Computed values

TiBiRu₂O₆ [R3] by SevenNet-l3i5 (machine-learned potential) (remark: doubtful: it relaxed to a cell whose proportions differ from the given one's by over 8%) => volume per atom 11.9 Å3/atom
Co₄GeSi₃ [R3], neutral V_Ge defect, 32-atom simulation cell by DFT-LDA (remark: doubtful: the moment doesn't fit the electron count, so bands are partly filled on this k-mesh) => total spin moment ms of the cell 0.972 μ_B, largest single-site spin moment (m_max) 0.088 μ_B
zinc-blende ZnS(1 1 0) slab [F4̄3m], 7.7 Å thick layer by DFT-LDA => ionization potential (IP) 6.31 eV [observed: ionisation energy 7.5 eV ((110) face, photoemission)]
Li3AlGa2S6 [C2], sheet, 1 layer by PBE+D3(BJ) => electron affinity (EA) 4.23 eV